Computed values

- BaSr2NiO4 (space group C2/c), at 2.5 GPa: HSE06 net magnetization 0.25 μB/atom
- ScMnCo4 (space group F-43m): LDA+U net magnetization 1.18 μB/atom
- Ba2IrNi (space group R3m): r2SCAN+D3(BJ) net magnetization 0.17 μB/atom
- Ti2CuAl3 (space group R-3m), +2.25% biaxial strain in the (11-20) plane: TM net magnetization 0.15 μB/atom
- CuPtF6 (space group R-3), -2% uniaxial strain along [0001]: r2SCAN net magnetization 0.12 μB/atom
- FeNi4 (space group Immm): SCAN net magnetization 1.15 μB/atom [observed: Fe0.2Ni0.8 (alloy, Fm-3m): saturation moment per atom 1.06 μB (magnetization below 5 K)]
- CuSiO3 (space group Pmma), +1.5% uniaxial strain along [010]: r2SCAN+D3(BJ) (remark: not the ground state) net magnetization 0.20 μB/atom
- CrMn2Ru (space group Fm-3m), on the lattice of CrMn2Ni: PBEsol+SOC (remark: doubtful: a control may not isolate what it is meant to, or may not be quite as described) net magnetization 1.01 μB/atom
- InFeB2O6 (space group R-3), +1% uniaxial strain along [11-20]: r2SCAN (remark: not the ground state) net magnetization 0.50 μB/atom
- Ti4NbCo (space group P4/mmm), +4.5% shear strain between [001] and [100]: HSE06 net magnetization 0.17 μB/atom
- VFeBi (space group P63/mmc): HSE12 (remark: doubtful: the cell isn't fully relaxed) net magnetization 1.97 μB/atom
- KRhF6 (space group R-3), at 10 GPa: r2SCAN net magnetization 0.25 μB/atom
- SrCoF6 (space group R-3m): MVS net magnetization 0.62 μB/atom
- FeGaO3 (space group P63/mmc): PBEsol (remark: not the ground state) net magnetization 1.00 μB/atom [observed: FeGaO3 (orthorhombic Pc2_1n, Pna21): saturation moment per atom 0.09 μB (ceramic, 5 K, vibrating sample magnetometry)]
- Fe2Mn2Al (space group R-3m): LDA net magnetization 1.72 μB/atom
- FePt (space group Pmma): r2SCAN net magnetization 0.00 μB/atom [observed: FePt (P4/mmm): net moment 1.7 μB/atom]
- VSe (space group P63/mmc), -1.6% biaxial strain in the (0001) plane: LDA (remark: not the ground state) net magnetization 0.79 μB/atom
- Cr2FeAl (space group Pmmm), -2.4% biaxial strain in the (001) plane: SCAN+rVV10 (remark: doubtful) net magnetization 0.19 μB/atom
- Mn3Rh (space group Pm-3m), +2.25% biaxial strain in the (001) plane: PBEsol (remark: doubtful) net magnetization 0.36 μB/atom
- SrEuIr4Ge4 (space group Cmmm): PBEsol net magnetization 0.69 μB/atom
- MnGaF6 (space group R-3): SCAN+rVV10 net magnetization 0.50 μB/atom
- Fe7Pd (space group Im-3m): LAK net magnetization 2.55 μB/atom
- HfRuFeAl (space group F-43m): LDA net magnetization 0.17 μB/atom
- TlCoCl3 (space group P63/mmc): r2SCAN net magnetization 0.60 μB/atom
- NbRhBi (space group F-43m): HSE06 net magnetization 0.33 μB/atom
- Co2Si (space group Fm-3m), +1% biaxial strain in the (001) plane: HSE06 (remark: doubtful) net magnetization 0.43 μB/atom
- LiFeO6Cl (space group P312): PBEsol+U+SOC net magnetization 0.22 μB/atom
- Fe2Ni3 (space group I4/mmm): r2SCAN net magnetization 1.53 μB/atom [observed: Fe0.4Ni0.6 (alloy, Fm-3m): saturation moment per atom 1.5 μB (magnetisation)]
- HfZr2VN4 (space group I4/mmm): r2SCAN (remark: not the ground state) net magnetization 0.25 μB/atom
- MnCoZn4 (space group P4/mmm): WC net magnetization 0.42 μB/atom
- Ti3CoRh2 (space group P4/mmm): PBEsol (remark: doubtful) net magnetization 0.08 μB/atom
- PtMn3B2 (space group Fmm2): r2SCAN+rVV10 net magnetization 1.59 μB/atom